Si3C2Ge [I-4m2], +1.6% uniaxial strain along [110] by PBEsol -> calculated VBM–CBM gap 0.00 eV
SSeW [Cm], (100) plane strained biaxially by +1.6% by HSE06@PBE -> calculated VBM–CBM gap 1.17 eV; vs lab value: SSeW (P3m1): optical gap = 1.9 eV (film, 1 layer, 0 K, photoluminescence)
BaLi4N2 [I4_1/amd] by PBEsol -> calculated VBM–CBM gap 0.69 eV
ordered Ga1.5Al0.5O3 [Cm], (001) plane strained biaxially by -1.5% by PBEsol -> calculated VBM–CBM gap 2.77 eV; vs lab value: Ga1.5Al0.5O3 (alloy, monoclinic beta, C2/m): band gap = 5.15 eV (film, XPS energy loss onset)